Computed values

1. WPt2Cu (P4/mmm), +1.5% biaxial strain in the (100) plane, other dimensions held: HSE calculated E_gap 0.00 eV
2. rhombohedral Zn2CsBO3Cl2 (R32): r²SCAN calculated E_gap 4.40 eV
3. rhombohedral Ti2CSb (R-3m): DFT-LDA calculated E_gap 0.00 eV
4. rhombohedral Ba2CsO6I (R3): SevenNet-0 (machine-learned potential) enthalpy of formation -1.71 eV per atom
5. tetragonal Zn2MgSSe2 (I-4m2): mBEEF enthalpy of formation -0.99 eV per atom
6. tetragonal SnSi6C (P-42m): r²SCAN enthalpy of formation 0.31 eV per atom
7. MoWTi2Si4 (Pmm2): GGA-PBEsol density of electronic states g(E) within roughly 0.2 eV on either side of the Fermi level 0.431 states/eV per atom, GH 92.90 GPa, Hill-averaged Young's modulus 237.6 GPa, polycrystalline Poisson's ratio ν (Hill average) 0.279, aggregate compressional wave velocity VP 6.598 km s⁻¹, aggregate shear-wave velocity VS 3.654 km s⁻¹
8. BaSrCa2O2S2 (P3m1), on the lattice of BaSrCd2O2S2: MVS calculated E_gap 4.27 eV
9. trigonal Cd4Zn2SeTe5 (P3m1), (0001) biaxial strain, ε = -1.5%: Stillinger-Weber (force field) strain-induced change in total energy 4.121 meV/atom, direction-averaged in-plane stress σip (positive for tension) -1.418 GPa
10. cubic Cs3As (Fm-3m): GGA-PBEsol cell volume per atom 41.0 Å^3/atom; vs experimental value: Cs3As (P63cm): volume 46.77 Å³/atom (293 K, diffraction)
11. monoclinic Pd8NbHf3 (C2/m), lattice fixed to that of NbV3Pd8: r²SCAN (remark: without LO-TO splitting) highest phonon wavenumber at q = 0 (without LO–TO splitting) 267 cm^-1
12. Ag5Cu4 (I4/mmm): r²SCAN lowest optical-branch frequency at the BZ center (negative for an imaginary mode) 78.68 cm^-1
13. monoclinic BaSe3 (Pc): MS-PBEl (remark: doubtful: it relaxed to a cell whose proportions differ from the given one's by over 8%) electron effective mass 0.65 m_e
14. rhombohedral SrGeS2 (R-3m): r²SCAN (remark: without LO-TO splitting) highest phonon wavenumber at q = 0 (without LO–TO splitting) 256 cm^-1
15. trigonal Zn2BeS2Te (P3m1): GGA-PBEsol cell volume per atom 20.2 Å^3/atom
16. SnB2TiO6 (R-3), -1.6% biaxial strain in the (11-20) plane: GGA-PBEsol calculated E_gap 1.75 eV
17. hexagonal Mo2CSi (P6_3/mmc), lattice fixed to that of Ti2CSi: HSE calculated E_gap 0.00 eV
18. monoclinic SnFBr (C2/m), under an applied pressure of 4 GPa: rVV10 calculated E_gap 1.91 eV
19. In3GaAl2N6 (P3m1): DFT-LDA cell volume per atom 12.7 Å^3/atom
20. tetragonal NbScGe (P4/nmm): r2SCAN+rVV10 density of electronic states g(E) within roughly 0.4 eV on either side of the Fermi level 0.717 states/eV per atom
21. tetragonal VNbC (P4/nmm): HSE calculated E_gap 0.00 eV
22. NaBrCl2 (R-3m): DFT-LDA electron effective mass 0.74 m_e
23. 2H-ScCuO2 (P63/mmc), -2% uniaxial strain along [1-100]: GGA-PBEsol (remark: without LO-TO splitting) highest phonon wavenumber at q = 0 (without LO–TO splitting) 742 cm^-1
24. monoclinic GeSi7 (Cm), lattice fixed to that of SnSi7: HSE calculated E_gap 1.17 eV
25. hexagonal MoN2 (P-6m2), (0001) biaxial strain, ε = -2%: B1WC calculated E_gap 1.84 eV
26. tetragonal CdBa4 (I4/m): PET-OMat-S (machine-learned potential) GH 6.39 GPa, Hill-averaged Young's modulus 16.06 GPa, elastic stiffness constant C11 16.76 GPa, elastic stiffness constant C12 9.48 GPa, elastic stiffness constant C13 5.57 GPa, elastic stiffness constant C33 24.99 GPa
27. trigonal Ti2Hf2O (P-3m1): GGA-PBEsol enthalpy of formation -0.97 eV per atom
28. trigonal Ti2NbSiC4 (P3m1): HISS cell volume per atom 12.4 Å^3/atom
29. orthorhombic PbRhAgS4 (Imma): optB88-vdW (remark: doubtful: it includes the strain energy of another functional's geometry) enthalpy of formation -0.41 eV per atom
30. monoclinic Pb2Na2Se3 (C2/m): GGA-PBEsol (remark: without LO-TO splitting) highest phonon wavenumber at q = 0 (without LO–TO splitting) 197 cm^-1
31. delafossite CuAlO2 (R-3m): HSE calculated E_gap 3.49 eV
32. rhombohedral Sr2BaH3O3Br3 (R3): DFT-LDA hole effective mass (harmonic mean over directions) 0.974 m_e, enthalpy of mixing ΔH_mix from the P3m1 end members SrHOBr and BaHOBr -1.573 meV/atom